DFT results

monoclinic Zr3FeSi3 (space group C2/m), Ga_Si defect (next to 3 Fe), 1 in 18 by PBEsol => lattice constant a 9.857 Å, lattice constant b 3.840 Å, lattice constant c 12.82 Å, mean distance from the doped site to its 3 nearest neighbours 2.342 Å, change in volume per atom 0.443 %
Ga7As5Sb2 (space group P1), neutral As-on-Sb antisite (site 2 of 2), 28-atom cell, from the pure elements by PBEsol => defect formation energy -0.5 eV
triclinic Fe2Si3Ge5As3P5 (space group P1) by PET-OMat-S (machine-learned potential) => volume 18 Å³ per atom
monoclinic NbWMo2Te8 (space group Pm), Se_Te defect (site 7 of 8), 1 in 32 by rVV10 => density of states within about 0.4 eV of the Fermi level 0.404 states/eV per atom
monoclinic Rh3Pt5 (space group C2), V_Pt^0 defect (next to 6 Pt and 6 Rh), 32-atom cell by HSE06 => density of states within about 0.4 eV of the Fermi level 1.071 states/eV per atom
GaAl3P2As2 (space group Amm2), neutral P-on-Ga antisite, 32-atom cell, from the pure elements by SOGGA (remark: doubtful: it includes the strain energy of another functional's geometry) => defect formation energy 2.4 eV
Hf2PtS3Se3, neutral S vacancy (site 1 of 3) in a sheet, 27-atom cell by TM => electron affinity 5.3 eV
monoclinic Bi4Te2S (space group C2/m) by HSE06+D3(BJ) => theoretical band gap 0.0 eV
monoclinic K2PtSe2 (space group C2/m) by PET-OMAD-S (machine-learned potential) => volume 26 Å³ per atom
monoclinic ScGa2InO6 (space group C2/c) by r²SCAN => energy of formation -2.5 eV per atom
tetragonal Ir3PtGa4(110) slab (space group P4/mmm), 4.1 Å film by HISS => work function 5.0 eV
orthorhombic Sc5Si2Sb (space group Fmmm), Zr_Sc defect (4-fold site), 1 in 20 by r2SCAN+SOC (remark: doubtful: it includes the strain energy of another functional's geometry) => substitution energy 0.0 eV
monoclinic InBr3 (space group C2/m) by BEEF-vdW => theoretical band gap 2.4 eV
orthorhombic TaNiSi (space group Pnma) by PBEsol => bulk modulus 237 GPa
rhombohedral Ni2TeSe3 (space group R-3m), two-dimensional crystal, 1 layer by r2SCAN+D3(BJ) => work function 4.8 eV
tetragonal MgCo4Ge6 (space group I-42m) by r²SCAN => volume 15 Å³ per atom
tetragonal Tl4InBr5(100) slab (space group I4/m), 5.2 Å film by PET-MAD-S 1.6 (machine-learned potential) => surface energy 0.1 J/m²
CeAgPb (space group P63mc) by LDA => density of states within about 0.2 eV of the Fermi level 3.711 states/eV per atom, spin polarisation near the Fermi level 91.54 %, largest spin moment on one atom 0.864 μB
LaRh6In5 (space group Cmmm), neutral In vacancy (site 3 of 3), 36-atom cell by r²SCAN => mean outward shift of the defect site's first shell of neighbours 0.044 Å, largest shift of a host atom 0.127 Å
monoclinic ZrNiZn3 (space group P21/m) by PBEsol => density of states within about 0.2 eV of the Fermi level 0.563 states/eV per atom, shear modulus (Hill average) 45.37 GPa, Young's modulus (Hill average) 121.5 GPa, Poisson's ratio (Hill average) 0.339, longitudinal speed of sound in a polycrystal 4.859 km/s, transverse speed of sound in a polycrystal 2.398 km/s
monoclinic Y4BiAs2Se (space group P2/m) by N12 => density of states within about 0.4 eV of the Fermi level 0.285 states/eV per atom
monoclinic La2ScAlO6 (space group P21/c), Hg_Al defect, 1 in 4 by r²SCAN => net spin moment of the cell 1 μB, largest spin moment on one atom 0.272 μB
hexagonal CsBr(10-10) slab (space group P63/mmc), 12.9 Å film by WC => theoretical band gap 3.9 eV [experimental value: bulk CsBr (Pm-3m): band gap = 7.3 eV]
trigonal CaMg2AsSb(11-20) slab (space group P3m1), 6.7 Å film by HSEsol => theoretical band gap 1.4 eV
MnAg3Se4 (space group I-42m), Fe substituting for Mn, 1 in 4 by r²SCAN => density of states within about 0.4 eV of the Fermi level 0.577 states/eV per atom, spin polarisation near the Fermi level 41.62 %, net spin moment of the cell 9.478 μB, largest spin moment on one atom 3.492 μB
TiV2C2, slab cut parallel to the (11-20) plane, about 7 Å thick (on the ordered crystal's own axes), with Zr for the outermost Ti by LDA => net moment 0.0 μB per atom
In2Ga4P5As (space group P3m1) by revPBE0 => theoretical widest gap near the Fermi level 2.335 eV, theoretical gap between filled and empty levels 2.335 eV
NaLa2TlSe4 (space group P2/m) by PBEsol => shear modulus (Hill average) 20.11 GPa, Young's modulus (Hill average) 51.35 GPa, Poisson's ratio (Hill average) 0.277, longitudinal speed of sound in a polycrystal 3.367 km/s, transverse speed of sound in a polycrystal 1.870 km/s, elastic Debye temperature 200.4 K
BeSb2 (space group C2/c) by MACE-MPA-0 (machine-learned potential) => energy of formation 0.1 eV per atom
MgLaNO (space group Pmc21), Au substituting for Mg, 1 in 8 by PBEsol+D3 => theoretical widest gap near the Fermi level 1.170 eV, theoretical gap between filled and empty levels 0.000 eV
tetragonal TaNbMo2 (space group P4/mmm) by r2SCAN+SOC => density of states within about 0.4 eV of the Fermi level 0.700 states/eV per atom
Li4SrBi2 (space group R-3m), (10-10) surface, 6.9 Å film by PET-MAD-S 1.6 (machine-learned potential) => surface energy 0.8 J/m²